Q: What does r²SCAN give for substitutional arsenic on the germanium site (next to 1 Ge, 1 Si and 2 Sn) in Ge₃Si₄Sn₃ (Cm) (1 in 9)?
A: The calculated widest DOS gap near the Fermi level E_F is 0.356 eV and the calculated E_LUMO − E_HOMO is 0.000 eV.

Q: What does GGA-PBEsol give for AuCu₃Pd₂Pt₂ (Fmmm) (remark: doubtful)?
A: The E_mix (ref. Pt₂AuCu₅ and Pt₂AuPd₅, both I4/mmm) is 2.363 meV per atom.

When undoped PtS2 (P-3m1) is measured, the band gap is 0.95 eV.
Q: What does PBE0 give for substitutional sodium on the platinum site in 1T-PtS₂ (P3̄m1) (1 in 9)?
A: The calculated widest DOS gap near the Fermi level E_F is 0.449 eV and the calculated E_LUMO − E_HOMO is 0.000 eV.

Q: What does DFT-LDA give for a neutral S vacancy (site 1 of 2) in Zn6S3Se2Te (C222) (24-atom cell)?
A: The calculated widest DOS gap near the Fermi level E_F is 1.464 eV and the calculated E_LUMO − E_HOMO is 1.464 eV.

Q: What does r²SCAN+D4 give for F₆MgZn₂ (101̄0) (P3̄1m) (17.7 Å film)?
A: The surface energy σ is 0.95 J/m2.

Task: estimate the HSE result for substitutional antimony on the tellurium site (site 2 of 2) in Cd₇S₂Se₃Te₂ (Cm) (1 in 6).
Answer: calculated widest DOS gap near the Fermi level E_F 0.240 eV and calculated E_LUMO − E_HOMO 0.000 eV

Task: estimate the MS1 result for substitutional lanthanum on the strontium site (14-fold site) in Mg₂Sr₃ (P4/mbm) (1 in 24).
Answer: D(E) averaged from about 0.4 eV below to about 0.4 eV above E_F 1.051 states/eV per atom

Q: What does r²SCAN give for a neutral silver antisite on the zinc site in Ag₃Al₆Zn (P3̄m1) (40-atom cell, from the pure elements)?
A: The defect formation energy is -0.15 eV.

Task: estimate the r²SCAN result for substitutional cadmium on the indium site (site 1 of 2) in In₃O₂Y₉ (P3̄m1) (1 in 6).
Answer: a 6.809 Å, unit-cell edge length c 8.358 Å, mean dopant–neighbour distance over the 12 closest atoms 3.404 Å and per-atom volume change ΔV/V_0 -0.068 %

Q: What does r²SCAN give for substitutional tellurium on the sulfur site (next to 1 Sb) in a sheet of S₂Sb (1 in 20) (remark: doubtful)?
A: The VBM depth below vacuum is 5.02 eV.

Q: What does HSE give for the neutral indium vacancy (4-fold site) in In₂RhS₄ (Imma) (28-atom cell)?
A: The D(E) averaged from about 0.4 eV below to about 0.4 eV above E_F is 0.121 states/eV per atom.

Q: What does DFT-LDA give for P substituting for Ge in α-quartz GeO2 (P3121) (1 in 9) (remark: doubtful: it includes the strain energy of another functional's geometry)?
A: The substitution energy E_sub is 0.34 eV.

Q: What does HSE give for substitutional cadmium on the silver site in Ag₂F₆Ti (P3̄1m) (1 in 6)?
A: The calculated widest DOS gap near the Fermi level E_F is 3.611 eV and the calculated E_LUMO − E_HOMO is 0.000 eV.

Q: What does PET-OMAD-S+D3(BJ) (machine-learned potential) give for Ga5P4Sb (I-4)?
A: The lowest zone-center optical phonon frequency (negative if imaginary) is 84.79 cm^-1.

Q: What does GGA-PBEsol give for CF₂Ho₂ (P3̄m1)?
A: The net magnetic moment μ is 1.60 Bohr magnetons per atom.

Task: estimate the r²SCAN+SOC result for substitutional palladium on the iridium site in IrO₂ (P4₂/mnm) (1 in 8) (remark: doubtful: it includes the strain energy of another functional's geometry).
Answer: substitution energy E_sub 1.55 eV

Q: What does r²SCAN give for Mg₂Pb₄S₅Sn₂Te₃ (P1)?
A: The heat of formation is -0.67 eV/atom.

Q: What does rMS-RPBEl give for the (110) surface of Ti3Rh2Pd (P4/mmm) (8.2 Å film)?
A: The work function φ is 4.02 eV.

Q: What does SevenNet-0 (machine-learned potential) give for AlCoCuIr (F4̄3m)?
A: The bulk modulus K is 203 GPa.

Task: estimate the HSE result for Mg3ZnSi4N8 (C2).
Answer: ρ 3.603 g/cm³, mean NN distance 1.825 Å, a 6.427 Å, b lattice parameter 8.095 Å, unit-cell edge length c 6.426 Å and lattice angle β of the conventional cell 90.00 °

Task: estimate the GGA-PBEsol result for AsI₆Li₂Tl (R3̄).
Answer: elastic-constant Debye temperature T_D 128.1 K

Experimentally, undoped Ba5In4S7Te4 (Imm2) has a band gap of 2.13 eV (optical absorption edge).
Task: estimate the SG4 result for substitutional strontium on the barium site (site 1 of 3) in Ba₅In₄S₇Te₄ (Imm2) (10% Sr).
Answer: calculated widest DOS gap near the Fermi level E_F 1.226 eV and calculated E_LUMO − E_HOMO 1.226 eV

Q: What does N12 give for HgZnSTe (Cm)?
A: The heat of formation is -0.26 eV/atom.

Q: What does GGA-PBEsol give for SSb₄Sc₅ (110) (I4/mmm) (5.7 Å film)?
A: The work function φ is 4.09 eV.

Q: What does r²SCAN give for substitutional lithium on the copper site in AsCuZr₄ (P4/mcc) (1 in 4)?
A: The a is 6.562 Å, the unit-cell edge length c is 5.478 Å, the mean dopant–neighbour distance over the 10 closest atoms is 2.844 Å and the per-atom volume change ΔV/V_0 is 0.662 %.

Q: What does HSE give for Rb2Na4AsP (Pmm2)?
A: The E_mix (ref. RbNa₂P and RbNa₂As, both Pmmn) is 1.047 meV per atom.

Task: estimate the r²SCAN result for a neutral titanium antisite on the niobium site in HfN₄NbTi₂ (P4mm) (32-atom cell).
Answer: D(E) averaged from about 0.4 eV below to about 0.4 eV above E_F 0.411 states/eV per atom

Task: estimate the GGA-PBEsol result for Si substituting for In in Pd5In2Ge (Pbam) (1 in 8).
Answer: D(E) averaged from about 0.4 eV below to about 0.4 eV above E_F 0.371 states/eV per atom

Q: What does HSE give for F₇RbTl₂ (100) (Cmmm) (13.8 Å film)?
A: The mean NN distance is 2.247 Å, the z_max − z_min of the slab's atomic positions is 13.11 Å and the shortest interatomic distance is 2.059 Å.

Q: What does GGA-PBEsol give for the neutral nitrogen vacancy (site 2 of 3) in Ca₂LaN₄Ta (Pmn2₁) (32-atom cell)?
A: The total spin moment m_s of the cell is 1 Bohr magnetons and the largest single-site spin moment (m_max) is 0.076 Bohr magnetons.

Task: estimate the PET-OMat-S+D3(BJ) (machine-learned potential) result for AlInPt₄Sb₂Ti₄ (I4̄).
Answer: heat of formation -0.79 eV/atom

Q: What does r²SCAN+D3(BJ) give for Cs₂S₃TeY₂ (112̄0) (P3m1) (4.1 Å film) (remark: doubtful: it includes the strain energy of another functional's geometry)?
A: The surface energy σ is 0.44 J/m2.